DFT results

crystal; space group; case; observed; theory; remark; result
HfZrVTe6; Cm; (010)-layered antiferromagnetic order; -; r2SCAN+D3(BJ); -; "density of states N(E) averaged over approximately E_F ± 0.4 eV 0.410 states/eV per atom; largest local magnetic moment (spin contribution) 1.936 μ_B"
CrSi2; Fddd; -; CrSi2 (P6422): volume 12.02 Å³/atom (diffraction); GGA-PBEsol; -; average volume per atom 11.6 A^3/atom
CdGeAs2; Ama2; -; CdGeAs2 (I-42d): formation enthalpy -64.8 kJ/mol; MACE-MPA-0 (machine-learned potential); -; E_f -0.05 eV/atom
BaFe2N4O14; C2/c; -; -; r2SCAN meta-GGA; doubtful: it includes the strain energy of another functional's geometry; E_f -0.73 eV/atom
tetragonal SrHfO3; -; -; -; SCAN+rVV10; -; m_e* 0.60 m_0
TaFe4Au; F-43m; -; -; vdW-DF-C09; -; "density of states N(E) averaged over approximately E_F ± 0.2 eV 0.559 states/eV per atom; spin polarization near the Fermi level -2.35 %; largest local magnetic moment (spin contribution) 1.685 μ_B"
Ga2Al4N5As; Cm; -; -; PET-MAD-S 1.6 (machine-learned potential); -; "arithmetic mean of the Voigt and Reuss shear moduli 100.8 GPa; Young's modulus E in the Hill approximation 251.9 GPa; Poisson's ratio (Voigt–Reuss–Hill average) 0.249; empirical Vickers hardness estimate 15.23 GPa; isotropic aggregate V_P 8.238 km/s; v_t (polycrystal) 4.763 km/s"
VCr2AlB4; Pmmm; -; -; GGA-PBEsol; -; average volume per atom 8.6 A^3/atom
Y4P3Bi; Pm-3m; 0.5 GPa; -; PET-MAD-S 1.6+D3(BJ) (machine-learned potential); -; average volume per atom 24.6 A^3/atom
Mg10N4SeS3; P1; -; -; GW (G0W0@r2SCAN); -; calculated lowest direct bandgap 2.628 eV
Sc3GaAl3N7; R3m; -; -; r2SCAN meta-GGA; -; "cell length a 3.036 Å; c-axis lattice parameter 51.53 Å; ρ 4.647 g cm⁻³; ⟨d_NN⟩ 2.116 Å; d_min(Al–first shell) 2.081 Å; longest Al bond length in the first coordination shell 2.101 Å"
SrMg3PbN4; Cm; -; -; PET-OMat-S (machine-learned potential); -; E_f -0.42 eV/atom
paraelectric LiNbO3; R-3c; -; LiNbO3 (R3c): smallest direct gap 4.0 eV (single crystal, 298 K, direct transition); HSE06 hybrid DFT; -; calculated lowest direct bandgap 4.119 eV
CaSnC2O6; R-3; (0001) in-plane biaxial strain of -1.5%; -; MGGAC; -; m_e* 1.12 m_0
Hf3ZrPd4Ge4; Cm; +0.5% uniaxial strain along [100]; -; HSE06 hybrid DFT; -; calculated bandgap 0.00 eV
MnIr4CuCd2; P4/mmm; -; -; PET-OMat-S (machine-learned potential); -; "arithmetic mean of the Voigt and Reuss shear moduli 58.70 GPa; Young's modulus E in the Hill approximation 158.0 GPa; elastic stiffness c11 233.0 GPa; elastic stiffness c12 166.5 GPa; elastic stiffness c13 132.1 GPa; elastic stiffness c33 217.0 GPa"